{"compound": "Ti2MoAu", "space_group": "Fm-3m", "method": "r2SCAN", "bulk modulus B [GPa]": 180}
{"compound": "Sc6Sn2O", "space_group": "Fm-3m", "method": "r2SCAN", "bulk modulus B [GPa]": 85}
{"compound": "hexagonal ZnIn2S4", "space_group": "P6_3mc", "method": "r2SCAN+rVV10", "bulk modulus B [GPa]": 52}
{"compound": "BiPdTe", "space_group": "P2_13", "method": "r2SCAN", "bulk modulus B [GPa]": 80}
{"compound": "Co6AlGe", "space_group": "P4/mmm", "method": "r2SCAN", "bulk modulus B [GPa]": 196}
{"compound": "GdThBi2", "space_group": "R-3m", "method": "r2SCAN", "bulk modulus B [GPa]": 65}
{"compound": "orthorhombic YFeO3", "space_group": "Pnma", "method": "r2SCAN", "bulk modulus B [GPa]": 193}
{"compound": "BiVSb14Te24", "space_group": "Cm", "method": "r2SCAN+rVV10", "bulk modulus B [GPa]": 31}
{"compound": "Tm2Ni2In", "space_group": "Cmmm", "method": "r2SCAN", "bulk modulus B [GPa]": 90}
{"compound": "Pt2Ga", "space_group": "Pmma", "method": "r2SCAN", "bulk modulus B [GPa]": 212}
{"compound": "Sc4SnN3", "space_group": "P6_3/mmc", "method": "r2SCAN", "bulk modulus B [GPa]": 151}
{"compound": "BaZn(CN2)2", "space_group": "Pbca", "method": "r2SCAN+rVV10", "bulk modulus B [GPa]": 51}
{"compound": "Zn2HfO4", "space_group": "P4_122", "method": "r2SCAN", "bulk modulus B [GPa]": 164}
{"compound": "Ti2ZnAl3", "space_group": "Cmmm", "method": "r2SCAN", "bulk modulus B [GPa]": 117}
{"compound": "Sc4As3Te", "space_group": "Cmmm", "method": "PBEsol", "bulk modulus B [GPa]": 88}
{"compound": "Na3AsSe3", "space_group": "P2_13", "method": "r2SCAN", "bulk modulus B [GPa]": 21}
{"compound": "LiCu2PS4", "space_group": "I-42m", "method": "r2SCAN", "bulk modulus B [GPa]": 67}
{"compound": "SrLa2WO7", "space_group": "P21/c", "method": "r2SCAN", "bulk modulus B [GPa]": 106}
{"compound": "ZrCo2Si2", "space_group": "I4/mmm", "method": "r2SCAN", "bulk modulus B [GPa]": 200}
{"compound": "Zr2Fe2Ni5", "space_group": "C2/m", "method": "r2SCAN", "bulk modulus B [GPa]": 176}
{"compound": "ilmenite-type MnSnO3", "space_group": "R-3", "method": "r2SCAN+U", "bulk modulus B [GPa]": 159, "experimental value": "MnSnO3 (perovskite, Pnma): bulk modulus 196 GPa (powder, isothermal, high-pressure phase, extrapolated to zero pressure, K' assumed 4, diamond anvil cell XRD)"}
{"compound": "Y2InAl2", "space_group": "P4/mbm", "method": "r2SCAN+rVV10", "bulk modulus B [GPa]": 72}
{"compound": "Ti6C5", "space_group": "C2/m", "method": "LDA", "bulk modulus B [GPa]": 231}
{"compound": "LaCoB", "space_group": "P4/nmm", "method": "r2SCAN", "bulk modulus B [GPa]": 65}
{"compound": "CuPS", "space_group": "Pnma", "method": "r2SCAN", "bulk modulus B [GPa]": 88}
{"compound": "Hf4C3", "space_group": "C2/c", "method": "r2SCAN", "bulk modulus B [GPa]": 192}
{"compound": "Ni7PtSi8", "space_group": "P-1", "method": "r2SCAN+rVV10", "bulk modulus B [GPa]": 187}
{"compound": "BiInTe2", "space_group": "R3m", "method": "PBEsol", "bulk modulus B [GPa]": 32}
{"compound": "C49 HfSi2", "method": "r2SCAN", "bulk modulus B [GPa]": 136}
{"compound": "fluorite-type CuAl2", "method": "r2SCAN", "bulk modulus B [GPa]": 108, "experimental value": "CuAl2 (I4/mcm): bulk modulus 117 GPa (powder, equation of state fit)"}
{"compound": "Re2N", "space_group": "P63/mmc", "method": "LDA", "bulk modulus B [GPa]": 443, "experimental value": "bulk modulus 401 GPa (powder, experimental bulk modulus from cited work)"}
{"compound": "CrB-type VB", "method": "r2SCAN", "bulk modulus B [GPa]": 288}